With r2SCAN, of the electrons alone, at long wavelengths, we obtain for LaNb3O6 (space group P6322) a Δn of 1.025 and a RI of 2.876.
Calculations on AgNb3 (space group Cmmm) with r2SCAN meta-GGA yield a shear elastic modulus of 51 GPa and a Young's modulus of 138 GPa.
With r2SCAN+rVV10, we obtain for Bi3K2RbS6 (space group P-3m1) a theoretical density of 4.98 g/cm3, a decomposition energy (negative if stable) of 0 meV/atom and an E_coh of 3.34 eV atom⁻¹.
With AMSET without the carriers' screening of phonons (r2SCAN's bands fitted to HSE06's, with spin-orbit coupling), we obtain for perovskite BaZrS3 (space group Pnma) a relative contribution of polar optical phonons to electron scattering in the pure crystal at 600 K of 99 %, an n-type power factor anisotropy at 600 K (AMSET, best-axis peak over worst-axis value at the same doping) of 1.1, an AMSET-calculated best-axis power factor (PF) at 600 K, maximized over electron concentration of 17.7 μW/(cm K²), an AMSET n-type conductivity at 600 K for n = 10¹⁹ cm⁻³ of 23 S/cm and a μ_n from AMSET at 600 K and 10¹⁹ electrons/cm³ of 14 cm2/V·s.
With r2SCAN meta-GGA, we obtain for Ag7SeTl (space group P4/nmm) a ρ_el-ph (T = 300 K, lowest-resistivity direction) of 9.56 μΩ cm, a resistivity anisotropy ρ_max/ρ_min of 17.67, a phonon contribution to the resistivity at 77 K (Ziman formula, r2SCAN meta-GGA) of 2.96 μΩ cm, a phonon-limited temperature coefficient of resistivity α (r2SCAN, 300 K) of 0.343 % per K, a r2SCAN Drude scattering time τ at 300 K of 17.9 fs and a Drude plasma frequency calculated with r2SCAN of 4.42 eV.
Calculations on Al4O12Zr3 (3 1 0) (space group P4/nbm) with r2SCAN meta-GGA yield a γ_surf of 1.38 J m-2.
With r2SCAN+U, we obtain for α-molybdenum(VI) oxide (space group Pnma) a shear elastic modulus of 39 GPa and a Young's modulus of 90 GPa.
Calculations on Co6GaNi9 (40-41) (space group R-3m) with r2SCAN meta-GGA yield a WF of 4.92 eV.
With r2SCAN meta-GGA, we obtain for CuS2Zn (space group I-42d) a volume of 18.4 Å3/atom.
Calculations on Ga2N4SiZn (space group I-42m) with r2SCAN meta-GGA yield a volume of 10.8 Å3/atom.
Calculations on AgIn (space group Pm-3m) with r2SCAN+rVV10 yield a theoretical density of 9.14 g/cm3, a decomposition energy (negative if stable) of 103 meV/atom, an E_coh of 2.86 eV atom⁻¹ and a D(E_F) of 0.35 per eV per atom.
Calculations on WTe3O9 (space group R-3) with r2SCAN+rVV10 yield a volume of 13.9 Å3/atom.
With Boltzmann equation in PET-MAD, on a structure that the potential relaxed and DFT didn't, we obtain for ditellurium pentoxide (space group P21) (temperature: 300) a MLIP-BTE ⟨κ_lat⟩ at 300 K of 5.77 W m⁻¹ K⁻¹, a lattice contribution to the thermal conductivity at 300 K, maximum over all directions (Boltzmann transport, machine-learnt potential) of 8.46 W m⁻¹ K⁻¹, a Boltzmann-transport lattice thermal conductivity κ_l along the poorest-conducting direction at 300 K from a machine-learned force field of 2.29 W m⁻¹ K⁻¹, a ratio of κ_L along the most conductive direction to that along the least conductive at 300 K (Boltzmann transport, ML interatomic potential) of 3.69, an average lattice thermal conductivity without isotope scattering at 300 K from the Boltzmann transport equation with a machine-learned interatomic potential of 5.84 W m⁻¹ K⁻¹ and a phonon ⟨Γ/ω⟩ at 300 K (MLIP, BTE) of 1.65 %.
Calculations on InO4RbZn2 (space group R-3m) with HSE06 hybrid DFT yield a volume of 13.7 Å3/atom.
Calculations on CsF5Xe (1 0 0) (space group Pnma) with r2SCAN+rVV10 yield a γ_surf of 0.27 J m-2.
With r2SCAN meta-GGA, we obtain for Gd4Al4O11 (space group Pm) (remark: without scattering by spins) a lattice thermal conductivity along the a axis at 300 K from the Boltzmann transport equation with r2SCAN of 8.07 W m⁻¹ K⁻¹, a lattice contribution to the thermal conductivity along b at 300 K (Boltzmann transport, r2SCAN meta-GGA) of 7.00 W m⁻¹ K⁻¹, a lattice contribution to the c-axis thermal conductivity at 300 K from Boltzmann transport theory at the r2SCAN level of 6.60 W m⁻¹ K⁻¹, a Tr(κ_L)/3 of the isotopically pure material at 300 K (BTE, r2SCAN functional) of 7.26 W m⁻¹ K⁻¹ and a largest principal value of the r2SCAN BTE lattice thermal conductivity tensor at 300 K of 8.09 W m⁻¹ K⁻¹.
With r2SCAN, from the optical spectrum, we obtain for Mg3ScTi15N20 (space group R3m) a Drude plasma energy ħω_p of 4.53 eV.
Calculations on SbScTe3 (1 0 2) (space group Pnma) with r2SCAN+rVV10 (remark: may be polar) yield a γ_surf of 0.31 J m-2.
With r2SCAN meta-GGA, we obtain for zircon-type ZrSiO4 a highest Γ-point phonon frequency without LO–TO splitting of 1011 1/cm, a phonon frequency ω of the strongest Raman-active mode with 120 < ω < 400 cm⁻¹ of 348 1/cm, a differential Raman cross-section per unit volume of the most intense peak between 120 and 400 cm⁻¹ of 80.1 10⁻⁹ per cm and steradian, a peak area of the strongest Raman mode in the 120–400 cm⁻¹ region normalized to the area of the entire spectrum of 26 % and a total Raman dS/dΩ (non-LO modes, 120–400 cm⁻¹) of 133.0 10⁻⁹ per cm and steradian. When it is measured, the highest zone-centre phonon is 1008 cm⁻¹ (zircon, tetragonal, Raman spectroscopy).
With r2SCAN meta-GGA, we obtain for the (211) surface of Sr6Sn2N (space group Fm-3m) a WF of 2.81 eV.
Calculations on Sc2W4Si3C3 (space group C2/m) with r2SCAN meta-GGA yield a theoretical density of 9.80 g/cm3, a decomposition energy (negative if stable) of 130 meV/atom, an E_coh of 6.73 eV atom⁻¹ and a D(E_F) of 0.34 per eV per atom.
Calculations on Hf4N6Zr (space group Cmcm) with r2SCAN meta-GGA yield a formation enthalpy of -1.88 eV atom⁻¹.
Calculations on RbPrZnS3 (space group Pnma) with r2SCAN+rVV10 yield a volume of 25.0 Å3/atom.
Calculations on Mo3S20W3 (space group Pm) with r2SCAN meta-GGA yield a clamped-ion dielectric permittivity ε(∞) of 8.15.
With HSE06, with r2SCAN's spin-orbit correction, we obtain for Y2O2S (space group Immm) (wavelength: 266, thickness: 1000, diameter: 30, bias: 2, gap: HSE06, bands: semilocal) a calculated photodiode E_g of 4.15 eV.
Calculations on B4ON3F (space group Cm) with r2SCAN+rVV10 yield a net magnetic moment μ of 0.00 μB/atom.
Calculations on yttrium tungstate (space group P-1) with r2SCAN meta-GGA yield a volume of 13.5 Å3/atom.
Calculations on Mg2O6SnZr (space group R3) with r2SCAN meta-GGA yield a compression modulus of 157 GPa.
With r2SCAN meta-GGA, we obtain for O10Po2Ti3 (space group P1) (remark: without LO-TO splitting) a maximum zone-center phonon frequency (no LO-TO splitting) of 716 1/cm.
With r2SCAN+rVV10, we obtain for BF6P (1 0 0) (space group P1) a γ_surf of 0.10 J m-2.
With r2SCAN meta-GGA, we obtain for AcCd2Zn2 (space group I4/mmm) a formation enthalpy of -0.33 eV atom⁻¹.
Calculations on VNiB3 (space group Cmcm) with r2SCAN meta-GGA yield an rms Fermi velocity of 2.94 10⁵ m/s, a plasma energy along the a direction of 3.68 eV, a b-axis plasma frequency of 2.45 eV and an unscreened plasma frequency along c of 3.23 eV.